compound  symmetry  case  experimental value  theory  remark  result
fluorite-type vanadium dihydride  -  -  -  r2SCAN  -  DOS within ~0.2 eV of EF 0.458 states/eV per atom; Fermi velocity averaged over the Fermi surface 3.553 10⁵ m/s
B2 AlIr  -  -1% uniaxial deformation along [111]  -  LDA  -  E(ε) − E(0) 1.563 meV per atom; tension-positive uniaxial stress -3.788 GPa
bismutocolumbite (bismuth orthoniobate)  -  -  -  PBE  -  heat of formation -2.11 eV/atom
orthorhombic CoPdB  No. 69  -  -  LDA  doubtful: it includes the strain energy of another functional's geometry  heat of formation -0.06 eV/atom
InSe  Pnma  -  InSe (R3m): formation enthalpy -118 kJ/mol (at 298 K)  WC  doubtful: it includes the strain energy of another functional's geometry  heat of formation -0.37 eV/atom
hexagonal Co₄MoTi  No. 187  -  -  PBE  -  heat of formation -0.13 eV/atom
Rb4CdAsP  R3m  -  -  r2SCAN  -  frequency of the lowest Γ-point optical mode (negative values denote imaginary frequencies) 34.00 cm⁻¹
tetragonal Al₂AgCo  No. 123  +1% uniaxial deformation along [001]  -  PBEsol  -  net magnetization 0.12 Bohr magnetons per atom
monoclinic NbZrMoHfO₈  No. 3  -  -  CHGNet 0.3.0 (machine-learned potential)  -  frequency of the lowest Γ-point optical mode (negative values denote imaginary frequencies) 59.17 cm⁻¹
hcp molybdenum  -  -  Mo (Im-3m): volume 15.58 Å³/atom (diffraction)  spline MEAM (force field)  -  cell volume per atom 15.3 A^3/atom
orthorhombic Al₄MoNb  No. 22  under an applied pressure of 10 GPa  -  PBE  -  DOS within ~0.2 eV of EF 0.782 states/eV per atom
InNbS4  P-6m2  -  -  r2SCAN+rVV10  -  DOS within ~0.2 eV of EF 0.922 states/eV per atom
trigonal Sn₂GeSe₆  No. 162  (0001)-plane biaxial strain: +1.2%  -  rev-vdW-DF2  -  frequency of the lowest Γ-point optical mode (negative values denote imaginary frequencies) 47.94 cm⁻¹
rhombohedral Cd₂AsCl  No. 160  -  -  PBE  -  cell volume per atom 31.2 A^3/atom
Ru3Ga4  C2/m  +0.5% biaxial strain in the (100) plane  -  PBEsol  -  cell volume per atom 16.2 A^3/atom
trigonal CrHfCN  No. 156  -  -  PBEsol  -  heat of formation -0.54 eV/atom